formula, symmetry, theory, result, expt.
ordered Ge0.25Si0.75C, "P3m1, no. 156", GFN1-xTB (tight binding), G_H 127.7 GPa; modulus of elasticity (Hill average) 314.3 GPa; C11 380.2 GPa; C12 118.8 GPa; C13 81.29 GPa, -
Mg3Pb2As2O2, "I4/mmm, no. 139", DFT (PBEsol), G_H 42.75 GPa; modulus of elasticity (Hill average) 106.3 GPa; C11 137.7 GPa; C12 65.41 GPa; C13 39.28 GPa; C33 86.54 GPa, -
LiNbO3-type MgTiO3, R3c, rigid-ion Morse (force field), G_H 103.8 GPa; modulus of elasticity (Hill average) 264.3 GPa; C11 344.8 GPa; C12 127.0 GPa; C13 119.3 GPa; C33 333.2 GPa, -
Sn6AgInAu4, "P3m1, no. 156", PET-OMat-S (machine-learned potential), G_H 10.29 GPa; modulus of elasticity (Hill average) 29.15 GPa; C11 68.64 GPa; C12 56.64 GPa; C13 48.21 GPa; C33 81.78 GPa, -
CuRuLa2Sb4, "P-4m2, no. 115", PET-OMat-S (machine-learned potential), G_H 19.67 GPa; modulus of elasticity (Hill average) 53.56 GPa; C11 101.2 GPa; C12 41.91 GPa; C13 52.56 GPa; C33 82.99 GPa, -
Ir3Pt2CoFe2, "Pmm2, no. 25", PET-OMat-S (machine-learned potential), G_H 125.1 GPa; modulus of elasticity (Hill average) 253.6 GPa, -
SrPbTi2O6, Pmm2, MACE-MPA-0 (machine-learned potential), G_H 37.23 GPa; modulus of elasticity (Hill average) 91.49 GPa; Poisson's ratio ν_H in the Hill approximation 0.229; longitudinal sound speed in the polycrystalline material 4.292 km s⁻¹; aggregate shear-wave velocity V_S 2.545 km s⁻¹; Debye temperature from elastic wave velocities 347.7 K, -
RbCs2Cl3, "I4/mmm, no. 139", SevenNet-l3i5 (machine-learned potential), G_H 3.62 GPa; modulus of elasticity (Hill average) 9.58 GPa; C11 14.04 GPa; C12 11.76 GPa; C13 1.41 GPa; C33 24.31 GPa, -
ordered Ta0.5Nb0.5P, "Pmm2, no. 25", PET-OMat-S (machine-learned potential), G_H 122.4 GPa; modulus of elasticity (Hill average) 303.0 GPa; Poisson's ratio ν_H in the Hill approximation 0.237; longitudinal sound speed in the polycrystalline material 6.401 km s⁻¹; aggregate shear-wave velocity V_S 3.756 km s⁻¹; Debye temperature from elastic wave velocities 491.3 K, -
Hf3N4, I-43d, PET-MAD-S 1.6 (machine-learned potential), G_H 39.20 GPa; modulus of elasticity (Hill average) 107.7 GPa; C11 172.8 GPa; C12 127.6 GPa; C44 56.66 GPa; Poisson's ratio ν_H in the Hill approximation 0.374, -
zinc-blende indium bismuthide, -, DFT (PBEsol), G_H 14.28 GPa; modulus of elasticity (Hill average) 37.81 GPa; Poisson's ratio ν_H in the Hill approximation 0.323; longitudinal sound speed in the polycrystalline material 2.780 km s⁻¹; aggregate shear-wave velocity V_S 1.421 km s⁻¹; Debye temperature from elastic wave velocities 141.0 K, "InBi (P4/nmm): Debye temperature 120 K (single crystal, calorimetric, adiabatic heat-pulse calorimetry)"
ordered Sn0.5Ge0.5Se0.5Te0.5, "Pmm2, no. 25", DFT (PBEsol), G_H 17.95 GPa; modulus of elasticity (Hill average) 47.21 GPa; Poisson's ratio ν_H in the Hill approximation 0.315; longitudinal sound speed in the polycrystalline material 3.329 km s⁻¹; aggregate shear-wave velocity V_S 1.729 km s⁻¹; Debye temperature from elastic wave velocities 190.8 K, -